Simulation summary

2H-WS2 was studied in GFN1-xTB (tight binding) (remark: doubtful), where its harmonic average of the effective mass of holes over crystal directions equals 0.944 m0. Experiment gives WS2 (single-layer 2H, P63/mmc) a hole mass of 0.45 m_e (monolayer, doped, 85 K, ARPES).

Within r2SCAN, ScIn2N3 (Immm) is found to have a harmonic average of the effective mass of holes over crystal directions of 0.456 m0.

Within PBEsol, Ga2Ge2O7 (C2/c) (remark: doubtful) is found to have a harmonic average of the effective mass of holes over crystal directions of 7.397 m0.

Within r2SCAN, ordered Sr2Ta1.5Nb0.5O7 (Amm2) (remark: doubtful) is found to have a harmonic average of the effective mass of holes over crystal directions of 2.151 m0.

Sr3SeS2 (P-3m1) was studied in PBEsol (remark: doubtful: it relaxed to a cell whose proportions differ from the given one's by over 8%), where its harmonic average of the effective mass of holes over crystal directions equals 0.510 m0.

Within PBEsol, orthorhombic PbCsBr3 is found to have a harmonic average of the effective mass of holes over crystal directions of 1.439 m0. As measured, PbCsBr3 (Pnma) has a hole mass of 0.24 m_e (single crystal, angle-resolved photoelectron spectroscopy).

Within HSE06, MgHgGePbP4 (I-4) is found to have a harmonic average of the effective mass of holes over crystal directions of 0.155 m0 and an energy of mixing ΔE_mix (reference states: Hg2GePbP4 and Mg2GePbP4, both in space group I-4) of -1.369 meV/atom.

AgNCO (P21/m) was studied in rVV10, where its harmonic average of the effective mass of holes over crystal directions equals 1.622 m0.

Within r2SCAN+D3(BJ), Al2Se5 (C2/m) is found to have a harmonic average of the effective mass of holes over crystal directions of 0.815 m0.

Within optB88-vdW, BiSbSTe2 (Cm) is found to have a harmonic average of the effective mass of holes over crystal directions of 0.255 m0.

NaKPH (P3m1) was studied in TM, where its harmonic average of the effective mass of holes over crystal directions equals 1.054 m0.

SrPbTi6O14 (Pm) was studied in PBEsol, where its harmonic average of the effective mass of holes over crystal directions equals 1.798 m0, its median photon energy of the optical transitions equals 5.861 eV and its energy of mixing ΔE_mix (reference states: PbTi3O7 and SrTi3O7, both in space group P21/m) equals -1.018 meV/atom.

ordered In0.125Ga0.125Al0.75Sb (Cm) was studied in r2SCAN, where its harmonic average of the effective mass of holes over crystal directions equals 0.198 m0 and its energy of mixing ΔE_mix (reference states: InAl3Sb4 and GaAl3Sb4, both in space group P3m1) equals -0.245 meV/atom.

ordered Sc0.2In0.6Ga0.2N (R3m) was studied in rMS-RPBEl, where its harmonic average of the effective mass of holes over crystal directions equals 0.526 m0.

Within r2SCAN, BaSrCa2Sb2O (Imm2) is found to have a harmonic average of the effective mass of holes over crystal directions of 0.285 m0, a G_H of 24.94 GPa, a Hill Young's modulus E_H of 61.41 GPa, an energy of mixing ΔE_mix (reference states: BaSr3Sb2O and BaCa3Sb2O, both in space group I4mm) of 34.94 meV/atom, a Hill-averaged Poisson ratio of 0.231 and a polycrystalline longitudinal sound velocity of 3.995 km/s.

ZnTl2SiTe4 (I-42m) was studied in PBEsol (remark: doubtful: the gap is so narrow that the bands may be inverted), where its harmonic average of the effective mass of holes over crystal directions equals 0.393 m0.

A two-dimensional (2D) nanosheet of Mo2WS4Te2 (Cm) (2 layers) was studied in r2SCAN+D3(BJ), where its harmonic average of the effective mass of holes over crystal directions equals 1.721 m0.

ordered InP0.6Sb0.4 (C2) was studied in r2SCAN, where its harmonic average of the effective mass of holes over crystal directions equals 0.095 m0.

Sc4TeSe3Cl4 (Fmm2) was studied in SG4 (remark: doubtful), where its harmonic average of the effective mass of holes over crystal directions equals 0.458 m0.

ordered LiHf0.25Ti0.75RhPb (P-43m) was studied in EV93 (remark: doubtful), where its harmonic average of the effective mass of holes over crystal directions equals 0.981 m0.

ordered In0.25Al0.625Ga0.125Te0.375Se0.125S0.5 (Cm) was studied in LDA, where its harmonic average of the effective mass of holes over crystal directions equals 0.303 m0.

MgCd3HgSeTe4 (P1) was studied in PBEsol, where its harmonic average of the effective mass of holes over crystal directions equals 0.164 m0, its G_H equals 13.84 GPa, its Hill Young's modulus E_H equals 37.42 GPa, its frequency of the highest optical mode at Γ in the computed cell equals 270.7 1/cm, its energy of mixing ΔE_mix (reference states: Cd4HgSeTe4 and Mg4HgSeTe4, both in space group I-4) equals 1.242 meV/atom and its Hill-averaged Poisson ratio equals 0.352.

Within r2SCAN, SrCO3 (R32) (remark: doubtful) is found to have a harmonic average of the effective mass of holes over crystal directions of 2.783 m0.

Ga2AlCd3As3Se3 (Cm) was studied in PBEsol, where its harmonic average of the effective mass of holes over crystal directions equals 0.101 m0, its G_H equals 26.66 GPa, its Hill Young's modulus E_H equals 69.68 GPa, its frequency of the highest optical mode at Γ in the computed cell equals 332.8 1/cm, its energy of mixing ΔE_mix (reference states: CdAlAsSe and CdGaAsSe, both in space group R3m) equals 1.023 meV/atom and its Hill-averaged Poisson ratio equals 0.307.